First-principles data

Within HSE06, tetragonal MnOsAl (P4/nmm) (remark: without LO-TO splitting) is found to have an ω_max(Γ) of 402 cm-1.

Within PBEsol, hexagonal In3AlO6 (P-6m2) (remark: without LO-TO splitting) is found to have an ω_max(Γ) of 734 cm-1.

Within HSE06, orthorhombic MoS3 (Imma) (-1% biaxial strain in the (001) plane) (remark: without LO-TO splitting) is found to have an ω_max(Γ) of 476 cm-1.

tetragonal Ba3BeN2O (P4/mmm) was studied in MACE-MPA-0 (machine-learned potential) (remark: without LO-TO splitting), where its ω_max(Γ) equals 1208 cm-1.

rhombohedral SnSb2S2Te2 (R3m) (+0.8% uniaxial strain along [1-100]) was studied in r²SCAN+rVV10 (remark: without LO-TO splitting), where its ω_max(Γ) equals 233 cm-1.

B19 TiPt (Pmma) (+4.5% uniaxial strain along [001]) was studied in r2SCAN (remark: without LO-TO splitting), where its ω_max(Γ) equals 259 cm-1.

hexagonal CaAgGe (P63/mmc) was studied in MACE-MPA-0 (machine-learned potential) (remark: without LO-TO splitting), where its ω_max(Γ) equals 188 cm-1.

ZrPt3Si2 (P6/mmm) (on the lattice of ZrCo3Si2) was studied in HISS (remark: without LO-TO splitting), where its ω_max(Γ) equals 718 cm-1.

HgAlTlSnBr4 (Cm) was studied in r2SCAN (remark: without LO-TO splitting), where its ω_max(Γ) equals 199 cm-1.

orthorhombic Sr2Cu2In (Immm) was studied in r2SCAN (remark: without LO-TO splitting), where its ω_max(Γ) equals 135 cm-1.

orthorhombic Y2AlN3 (Immm) was studied in r²SCAN+D3(BJ)-ATM (remark: without LO-TO splitting), where its ω_max(Γ) equals 601 cm-1.

rhombohedral CaMgPH (R-3m) (-1% biaxial strain in the (11-20) plane) was studied in MACE-MPA-0 (machine-learned potential) (remark: without LO-TO splitting), where its ω_max(Γ) equals 1115 cm-1.

Within PBEsol, orthorhombic CoAg5 (Cmmm) (on the lattice of PtAg5) (remark: without LO-TO splitting) is found to have an ω_max(Γ) of 176 cm-1.

monoclinic GaAl2B2N5 (Cm) (+3.6% shear strain between [001] and [010]) was studied in HSE06 (remark: without LO-TO splitting), where its ω_max(Γ) equals 1030 cm-1.

Within BEEF-vdW, PbSnSe2 (P4/mmm) (+0.8% biaxial strain in the (001) plane) (remark: without LO-TO splitting) is found to have an ω_max(Γ) of 85 cm-1.

CsAuMgTe2 (Cmme) (+1.5% biaxial strain in the (010) plane) was studied in r2SCAN (remark: without LO-TO splitting), where its ω_max(Γ) equals 280 cm-1.

tetragonal In2AsSb (P-4m2) was studied in PBEsol (remark: without LO-TO splitting), where its ω_max(Γ) equals 197 cm-1.

fluorite CaF2 (+2% uniaxial strain along [110]) was studied in PBEsol (remark: without LO-TO splitting), where its ω_max(Γ) equals 320 cm-1. Experiment gives unstrained CaF2 (fluorite, Fm-3m) a highest zone-centre phonon of 320 cm⁻¹ (Raman spectroscopy).

Within PET-OMat-S (machine-learned potential), tetragonal RbLiWO4 (I-4) (remark: without LO-TO splitting) is found to have an ω_max(Γ) of 900 cm-1.

tetragonal BeHg3S4 (I-42m) (+1% biaxial strain in the (001) plane) was studied in HSE06 (remark: without LO-TO splitting), where its ω_max(Γ) equals 485 cm-1.

orthorhombic Pb2CdS3 (Immm) was studied in PET-MAD-S 1.6 (machine-learned potential) (remark: without LO-TO splitting), where its ω_max(Γ) equals 232 cm-1.

triclinic Pt2IBr3 (P1) (-1% biaxial strain in the (001) plane) was studied in r2SCAN (remark: without LO-TO splitting), where its ω_max(Γ) equals 237 cm-1.

Within MACE-MPA-0 (machine-learned potential), Sr2CaBN3 (P4/mmm) (remark: without LO-TO splitting) is found to have an ω_max(Γ) of 1688 cm-1.

Within PET-MAD-S 1.6 (machine-learned potential), tetragonal Ru2Al3 (I4/mmm) (-3% biaxial strain in the (110) plane) (remark: without LO-TO splitting) is found to have an ω_max(Γ) of 451 cm-1.

Within HSE06, tetragonal LiSr2AuO4 (P4/mmm) (remark: without LO-TO splitting) is found to have an ω_max(Γ) of 648 cm-1.

Hg4Se3S (Amm2) was studied in Stillinger-Weber (force field) (remark: without LO-TO splitting), where its ω_max(Γ) equals 343 cm-1.

Within rVV10, Bi2SSe2 (R-3m) (remark: without LO-TO splitting) is found to have an ω_max(Γ) of 204 cm-1.

monoclinic Cu2MnSnSSe3 (Cm) was studied in MACE-MPA-0 (machine-learned potential) (remark: without LO-TO splitting), where its ω_max(Γ) equals 274 cm-1.

Within PET-OMAD-S (machine-learned potential), orthorhombic Hg4ZnSe2Te3 (Imm2) (+1.5% shear strain between [001] and [010]) (remark: without LO-TO splitting) is found to have an ω_max(Γ) of 183 cm-1.

BaLaMg2 (P4/mmm) was studied in PBEsol (remark: without LO-TO splitting), where its ω_max(Γ) equals 187 cm-1.

Ag4TiTe4 (I-42m) was studied in PET-OMAD-S+D3(BJ) (machine-learned potential) (remark: without LO-TO splitting), where its ω_max(Γ) equals 252 cm-1.

cubic Nb2FeMn (Fm-3m) was studied in r2SCAN (remark: without LO-TO splitting), where its ω_max(Γ) equals 239 cm-1.